DFT results

Task: estimate the DFT-PBEsol result for SrTi2SnO6 (space group Fm-3m).
Answer: volume 11.9 Å³/atom

Q: What does DFT-r2SCAN give for Ru2CoNiAl4 (space group Cmmm) (biaxial ε∥ = -1%, (001) plane)?
A: The volume is 12.3 Å³/atom.

Q: What does DFT (LDA) give for Zr2CS2 (space group I4/mmm)?
A: The volume is 19.3 Å³/atom.

Task: estimate the DFT-PBEsol result for Mg2Co3Cu3C2 (space group P-4m2).
Answer: volume 11.0 Å³/atom

Task: estimate the DFT-PBEsol result for GaAlO3 (space group Cm) (+1.6% uniaxial strain parallel to [001]).
Answer: volume 10.0 Å³/atom

Task: estimate the rigid-ion Morse (force field) result for BaAl2ZrO6 (space group R32).
Answer: volume 10.9 Å³/atom

Task: estimate the DFT-PBEsol result for CdF2 (space group P42/mnm) (+1.2% biaxial strain in the (001) plane).
Answer: volume 15.6 Å³/atom
When unstrained CdF2 (Fm-3m) is measured, the volume is 13.03 Å³/atom (diffraction).

Task: estimate the PET-MAD-S 1.6 (machine-learned potential) result for CuGaSSe (space group Cc) (biaxial ε∥ = +2.4%, (100) plane).
Answer: volume 20.8 Å³/atom

Q: What does DFT-PBEsol give for Ti3NiSi4 (space group Pm) (biaxial ε∥ = -4.5%, (100) plane)?
A: The volume is 13.0 Å³/atom.

Q: What does DFT-r2SCAN give for Li2PbTa2O7 (space group I4/mmm)?
A: The volume is 11.9 Å³/atom.

Task: estimate the SevenNet-0 (machine-learned potential) result for Hf2Nb2CrN5 (space group R3m) (biaxial ε∥ = -1.5%, (0001) plane).
Answer: volume 10.9 Å³/atom

Task: estimate the PBE+D3(BJ) result for CdMgBr2I2 (space group Pmm2).
Answer: volume 35.7 Å³/atom

Task: estimate the DFT-PBE result for Cd4CBr4 (space group I4/mmm).
Answer: volume 22.5 Å³/atom

Q: What does DFT-PBE give for Al2CS (space group R3m)?
A: The volume is 15.7 Å³/atom.

Task: estimate the PBE+D3 result for cubic LaAlO3 (space group Pm-3m) (-1.5% uniaxial strain parallel to [110]).
Answer: volume 10.8 Å³/atom
In the lab, unstrained LaAlO3 (Pm-3m) shows a volume of 11.08 Å³/atom (diffraction).

Task: estimate the DFT-PBEsol result for ordered Mg0.25Zn0.75O (space group P3m1) (biaxial ε∥ = +1.6%, (0001) plane).
Answer: volume 12.0 Å³/atom

Task: estimate the DFT-PBEsol result for Nb4AlC3 MAX phase (+1.5% uniaxial strain parallel to [1-100]).
Answer: volume 12.8 Å³/atom

Task: estimate the SevenNet-l3i5+D3(BJ) (machine-learned potential) result for rutile SnO2 (space group P4_2/mnm) (+2% uniaxial strain parallel to [001]).
Answer: volume 12.5 Å³/atom
Experiment gives unstrained SnO2 (P42/mnm) a volume of 11.97 Å³/atom (diffraction).

Task: estimate the DFT-PBE result for cubic Na3Sb.
Answer: volume 26.7 Å³/atom
In the lab, Na3Sb (P63/mmc) shows a volume of 29.48 Å³/atom (diffraction).

Q: What does DFT (LDA) give for W2CoNi (space group P4/mmm) (remark: not the ground state; doubtful)?
A: The volume is 12.8 Å³/atom.

Q: What does DFT (LDA) give for 3C-SiC (space group F-43m) (+2.4% uniaxial strain parallel to [001])?
A: The volume is 10.3 Å³/atom.
In the lab, unstrained SiC (F-43m) shows a volume of 10.35 Å³/atom (diffraction).

Q: What does DFT-PBE give for Cs2AuInI6 (space group Pmn2_1)?
A: The volume is 46.6 Å³/atom.

Task: estimate the PET-OMat-S (machine-learned potential) result for MnNi2Cu (space group Cmmm) (+1% uniaxial strain parallel to [100]) (remark: doubtful: it relaxed to a cell whose proportions differ from the given one's by over 8%).
Answer: volume 11.7 Å³/atom

Q: What does PBE+U give for RbSrMnO3 (space group Cmce)?
A: The volume is 17.7 Å³/atom.

Task: estimate the DFT-PBEsol result for hexagonal close-packed Ag.
Answer: volume 16.7 Å³/atom
As measured, it has a volume of 17.81 Å³/atom (diffraction).

Q: What does DFT-PBEsol give for HfSi3C4 (space group P3m1) (at 1.5 GPa)?
A: The volume is 11.5 Å³/atom.

Task: estimate the DFT-PBE result for ordered Hg0.25Zn0.75S (space group P3m1).
Answer: volume 21.8 Å³/atom

Q: What does DFT-PBEsol give for Pb2HfSnO6 (space group Pmm2)?
A: The volume is 13.9 Å³/atom.

Task: estimate the SevenNet-l3i5 (machine-learned potential) result for Ti2NbN3 (space group Immm) (biaxial ε∥ = +1.5%, (001) plane).
Answer: volume 10.2 Å³/atom

Task: estimate the DFT-PBE result for Ga2AlP2Sb (space group Cm).
Answer: volume 23.6 Å³/atom

Q: What does DFT-PBEsol give for ordered Cd0.2Hg0.8Te (space group I-4m2)?
A: The volume is 34.7 Å³/atom.

Task: estimate the PBE+D3(BJ) result for γ-GaSe (biaxial ε∥ = +1.6%, (0001) plane).
Answer: volume 25.1 Å³/atom
In the lab, unstrained GaSe (P63/mmc) shows a volume of 24.24 Å³/atom (diffraction).